First-principles data

Within LAK, a neutral Ge interstitial in Hf3Ti2Ge3 [P63/mcm] (32-atom cell) is found to have a density of states within about 0.4 eV of the Fermi level of 0.476 states/eV per atom. the Ta<sub>2</sub>Pd(100) surface [Fmmm, No. 69] (12.7 Å film) was studied in rev-vdW-DF2, where its work function equals 4.3 eV. Within DFT (PBEsol), Pd<sub>Mg</sub> (3-fold site) in Mg<sub>3</sub>BN<sub>3</sub> [P6<sub>3</sub>/mmc, No. 194] (1 in 24) (remark: doubtful) is found to have a substitution energy of 3.6 eV. Within SOGGA, neutral Va<sub>Nb</sub> in Nb<sub>4</sub>ZnSi [P4/mcc, No. 124] (24-atom cell) is found to have a density of states within about 0.4 eV of the Fermi level of 0.762 states/eV per atom. Within DFT (PBEsol), Ga<sub>Zn</sub> (site 2 of 2) in MnZn<sub>3</sub>Te<sub>4</sub> [P-42m, No. 111] (1 in 12) is found to have a lattice constant a of 6.115 Å, a lattice constant c of 6.077 Å, a mean distance from the doped site to its 4 nearest neighbours of 2.710 Å and a change in volume per atom of 0.360 %. Within r²SCAN+SOC, the HfZrTi<sub>2</sub>As<sub>2</sub>(100) surface [I4mm, No. 107] (7.5 Å film) is found to have a computed band gap of 0.0 eV. Within r²SCAN+D3(BJ), a sheet of TiPtSe<sub>4</sub> [C2/m, No. 12] (1 layer) is found to have an electron affinity of 4.8 eV. Within HSE06+D3(BJ), a sheet of NbSn<sub>2</sub>PtS<sub>8</sub> [P2/m, No. 10] (1 layer) is found to have a computed band gap of 0.0 eV. Within DFT (r2SCAN), HfTe [P-6m2] is found to have a computed band gap of 0.0 eV. Within HSE06+D3(BJ), a sheet of Ta2W2S7Se [Cm] (1 layer) (remark: doubtful) is found to have an electron affinity of 5.6 eV. Within DFT (PBEsol), LaCo<sub>2</sub>Ga<sub>5</sub> [Immm, No. 71] is found to have a volume of 16 Å³/atom. SrGaBi [Pnma] was studied in DFT (PBEsol), where its bulk modulus equals 33 GPa. Bi<sub>2</sub>S<sub>2</sub>Se [Immm, No. 71] was studied in DFT (r2SCAN), where its bulk modulus equals 42 GPa. Within vdW-DF-cx, a neutral Rb vacancy (8-fold site) in Rb3PtH5 [P4/mbm] (36-atom cell) (remark: doubtful: the moment doesn't fit the electron count, so bands are partly filled on this k-mesh) is found to have a computed widest gap near the Fermi level of 3.055 eV and a computed gap between filled and empty levels of 0.000 eV. As<sub>Se</sub> (site 1 of 2) in MgCd<sub>7</sub>Se<sub>3</sub>Te<sub>5</sub> [Cm, No. 8] (1 in 6) was studied in PET-OMat-S (machine-learned potential), where its substitution energy equals 1.5 eV. In experiments on NiSi (Pnma), the volume is 12.15 Å³/atom (diffraction). Within AM05, NiSi [Pmmn, No. 59] is found to have a volume of 11 Å³/atom.